DFT results

Q: What does transition-state theory on rev-vdW-DF2//r²SCAN+rVV10 give for the reaction Ru(cymene)(chd) → C16H21Ru* + H* (by C-H scission; Ru(cymene)(chd) = (1,3-cyclohexadiene)(p-cymene)ruthenium) at a full inhibitor layer of butanethiol (bound by BuSH → C4H9S* + ½ H2; 5.7 per nm²) on bare Ru(0001) (1.57 nm² cell, gas at 10 Pa) (remark: not checked against measurements; from a constrained structure, not a true saddle; the final products' energy is unknown; with estimated vibrations)?
A: The log10 of the net rate per site in s⁻¹, ignoring competing reactions (150 °C) is -77.5, the log10 of the net rate per site in s⁻¹, ignoring competing reactions (250 °C) is -63.3 and the log10 of the net rate per site in s⁻¹, ignoring competing reactions (350 °C) is -53.5.

Task: estimate the optB88-vdW//rev-vdW-DF2 result for the dissociation of Si₃H₈* into SiH₃SiHSiH₃* and H* on the Si-terminated (112) surface of tetragonal MoSi₂ precovered with 16.9 Si/nm² (supercell area of 1.24 nm²) (remark: the same calculation in rev-vdW-DF2 missed its lab check on clean surfaces' barriers; the layer has a lower arrangement that the search missed; the surface itself rearranges; counts from the reactant's rearranged layer).
Answer: energy of the transition state relative to the gas-phase reactant -0.32 eV

Q: What does DFT-r2SCAN give for an O atom (bonded to 2 In and 1 Zn; to 3 In and 1 Zn without the defect; 2.72 Å from the defect) at an O vacancy (charge 0; the missing O was bonded to 1 In and 2 Zn; nearest metals In at 1.2 Å, Zn at 2.3 Å, Zn at 2.4 Å, In at 3.0 Å and Zn at 3.1 Å) in a-InGaZnO (In:Ga:Zn = 2:1:3) (remark: such values missed their lab check; a learned potential made the glass; includes a lasting rearrangement of the glass)?
A: The quadrupole coupling C_Q of ¹⁷O is 6.10 MHz and the field-gradient asymmetry η is 0.37.

Task: estimate the DFT-r2SCAN result for Na on the B site (Na_B) in c-BAs.
Answer: Bader charge of the Na atom (defect charge +1) 0.78 e and Bader charge of the Na atom (defect charge -2) 0.76 e

Q: What does DFT-r2SCAN give for SrRh₂As₂ (space group #139)?
A: The lattice constant a is 4.046 Å and the lattice constant c is 12.182 Å.
Measurements on it find a = 4.112, c = 11.431 Å (single crystal, single-crystal X-ray diffraction).

Q: What does HSE06 on r²SCAN geometries give for Ru diffusion via vacancies in HfN (space group #225) (occupying the Hf lattice site, associated with a missing Hf atom) (remark: not checked against measurements; a lower path may be missing; a hybrid on so coarse a k-mesh is unreliable in a metal; activation energies built on it missed their lab check)?
A: The migration barrier (in all three dimensions) is 2.74 eV and the top of the highest hop in which the guest moves (above the lowest guest-vacancy pair) is 2.74 eV.

Q: What does RPBE//r²SCAN+rVV10 give for the reaction SiH2Cl2(g) → SiHCl2* + H* (dissociative adsorption) at the two atoms of one dimer (bare Si and bare Si) on clean Ge(001)-2×1, with its top layer of Si (2.56 nm² cell) (remark: r2SCAN+rVV10 missed its lab check on barriers)?
A: The activation barrier (from the adsorbed state) is -0.03 eV, the transition-state energy (relative to the separated reactants) is 0.36 eV, the reverse barrier is 1.97 eV and the overall barrier (largest rise from any state to a later one) is 0.39 eV.

Task: estimate the DFT-PBEsol result for a Ni-vacancy complex (Ni_Rh–V_Rh) in Rh (space group #225) (ground-state configuration along the migration path).
Answer: local moment on the solute 0.0 μB and change in the total moment from the defect 0.0 μB